First-principles data

* InCu3O2 in No. 166, (0001) slab, d_slab = 6.5 Å: GGA-PBEsol electron affinity χ 3.92 eV
* InGaAlAs3 in Cm, (010) surface, 6.2 Å film: GGA-PBE electron affinity χ 4.64 eV
* antimony trisulfide in No. 62, isolated sheet, 2-layer slab: r2SCAN+D4 electron affinity χ 4.07 eV
* InBr in Cmcm, sheet, 3 layers: rev-vdW-DF2 electron affinity χ 3.34 eV
* rock-salt sodium chloride in No. 225, (001) slab, d_slab = 8.4 Å: GGA-PBEsol electron affinity χ 1.67 eV [measured: NaCl (Fm-3m): electron affinity 0.8 eV (published photoelectric threshold minus luminescence-excitation gap)]
* rock-salt magnesium oxide, (001) slab, d_slab = 8.5 Å: PW91 electron affinity χ 1.75 eV [measured: MgO (Fm-3m): electron affinity 1 eV]
* In3AlGaAs5 in No. 8, (010) slab, d_slab = 6.3 Å: GGA-PBEsol electron affinity χ 4.70 eV
* rutile-type silica, (001) slab, d_slab = 4.0 Å: r2SCAN+rVV10 electron affinity χ 4.51 eV [measured: SiO2 (amorphous): electron affinity 0.9 eV (300 K, approximate)]
* gallium antimonide, (10-10) thin film, approximately 11 Å thick: GGA-PBEsol electron affinity χ 4.11 eV
* PbSb2Te4 in No. 166, isolated sheet, 2-layer slab: HSE electron affinity χ 4.34 eV
* Al3PAs2 in P3m1, (11-20) surface, 10.0 Å film: PBE+D3(BJ) electron affinity χ 4.56 eV
* ordered In0.5Ga0.5S in No. 31, (100) slab, d_slab = 3.8 Å: GGA-PBEsol electron affinity χ 4.47 eV
* SnHf3O8 in No. 71, (001) slab, d_slab = 10.2 Å: GGA-PBEsol electron affinity χ 5.16 eV
* Hg2MgS2Se in I-4m2, (100) surface, 6.3 Å film: HSE03 electron affinity χ 4.13 eV
* rhombohedral bismuth telluride in No. 166, isolated sheet, 2-layer slab: LDA electron affinity χ 4.53 eV [measured: Bi2Te3 (R-3m): electron affinity 5.2 eV]
* titanium orthosilicate in No. 31, (100) slab, d_slab = 8.4 Å: GGA-PBEsol electron affinity χ 3.98 eV